DFT results

In experiments on MoN (P63mc), the shear modulus is 190 GPa (ultrasonic sound velocities). When MoN in P63/mmc is calculated with r2SCAN, the shear modulus G is 227 GPa and the elastic modulus is 567 GPa. When cubic BiPtS in P213, #198 is calculated with r2SCAN, the shear modulus G is 36 GPa and the elastic modulus is 97 GPa. We ran r2SCAN on orthorhombic HfIrZn in Pnma, #62 and found that its shear modulus G is 39 GPa and its elastic modulus is 109 GPa. When monoclinic AgCoF5 in C2/c, #15 is calculated with r2SCAN+U, the shear modulus G is 21 GPa and the elastic modulus is 52 GPa. We ran r2SCAN+rVV10 on tetragonal La4Te7 in P-42m, #111 and found that its shear modulus G is 29 GPa and its elastic modulus is 73 GPa. When trigonal Ti5Mn7 in P-3m1, #164 is calculated with r2SCAN, the shear modulus G is 69 GPa and the elastic modulus is 151 GPa. When orthorhombic YPdGa in Pnma, #62 is calculated with r2SCAN+rVV10, the shear modulus G is 29 GPa and the elastic modulus is 80 GPa. When tetragonal Nb4SiSb2 in I4/mcm, #140 is calculated with r2SCAN+rVV10, the shear modulus G is 84 GPa and the elastic modulus is 209 GPa. We ran r2SCAN on orthorhombic Zr2Co2Zn in Immm, #71 and found that its shear modulus G is 49 GPa and its elastic modulus is 131 GPa. We ran r2SCAN on rhombohedral Ni4Ga3Ge in R3, #146 and found that its shear modulus G is 75 GPa and its elastic modulus is 194 GPa. When rhombohedral HfZr3C4 in R-3m, #166 is calculated with r2SCAN, the shear modulus G is 177 GPa and the elastic modulus is 424 GPa. We ran r2SCAN on π-erbium borate and found that its shear modulus G is 110 GPa and its elastic modulus is 276 GPa. We ran r2SCAN+rVV10 on monoclinic OsSbTe in P21/c, #14 and found that its shear modulus G is 89 GPa and its elastic modulus is 218 GPa. We ran r2SCAN on cubic CaPt6P2 in Pa-3, #205 and found that its shear modulus G is 49 GPa and its elastic modulus is 134 GPa. When tetragonal HgIn2GeAs4 in I-42m, #121 is calculated with r2SCAN+rVV10, the shear modulus G is 29 GPa and the elastic modulus is 76 GPa. When cubic CdIn5S8 in F-43m, #216 is calculated with r2SCAN, the shear modulus G is 15 GPa and the elastic modulus is 43 GPa. We ran r2SCAN on monoclinic CaThNb2O8 in C2, #5 and found that its shear modulus G is 53 GPa and its elastic modulus is 139 GPa. We ran r2SCAN+rVV10 on KAu3In4 in P4/mmm and found that its shear modulus G is 16 GPa and its elastic modulus is 43 GPa. When ZrS3 in P21/m is calculated with r2SCAN+D4, the shear modulus G is 24 GPa and the elastic modulus is 60 GPa. We ran r2SCAN on monoclinic Zn2MoO4(SO3) in P21, #4 and found that its shear modulus G is 26 GPa and its elastic modulus is 67 GPa. We ran r2SCAN+rVV10 on orthorhombic Ga2Al2SnSb2Se in Fmm2, #42 and found that its shear modulus G is 30 GPa and its elastic modulus is 76 GPa. We ran r2SCAN on trigonal NbMoGaC in P-3m1, #164 and found that its shear modulus G is 105 GPa and its elastic modulus is 267 GPa. When 2H-copper(I) aluminate in P63/mmc, #194 is calculated with r2SCAN+U, the shear modulus G is 83 GPa and the elastic modulus is 218 GPa. We ran r2SCAN on edgarbaileyite (Hg6Si2O7) and found that its shear modulus G is 24 GPa and its elastic modulus is 65 GPa.